Simulation summary

Task: estimate the vdW-DF-C09 result for monoclinic BiLaBaCl₈ (C2) (+2% uniaxial strain along [010], other dimensions held) (remark: doubtful).
Answer: mean electron effective mass 1.10 electron masses

Q: What does DFT (LDA) give for trigonal ZnCdMgTe₃ (P3m1)?
A: The volume is 31.2 Å³ per atom.

Q: What does DFT-PBE give for LuCo2GeSi (I4mm)?
A: The density of states within about 0.2 eV of the Fermi level is 0.569 states/eV per atom, the shear modulus (Hill average) is 82.48 GPa, the Young's modulus (Hill average) is 207.3 GPa, the elastic constant C11 is 230.6 GPa, the elastic constant C12 is 92.53 GPa and the elastic constant C13 is 99.84 GPa.

Task: estimate the DFT-PBEsol result for β-NiAs₂ (+0.8% biaxial strain in the (001) plane).
Answer: lattice constant a 4.772 Å, lattice constant b 5.806 Å, lattice constant c 3.505 Å, density 7.132 g/cm³, mean distance to the nearest neighbour 2.346 Å and shortest distance from Ni to its first shell of neighbours 2.346 Å
Experimentally, NiAs2 (Pnnm) has a = 4.758, b = 5.795, c = 3.545 Å (powder, on the paper's own axes). Experimentally, unstrained NiAs2 (rammelsbergite, Pnnm) has a density of 7.1 g/cm³.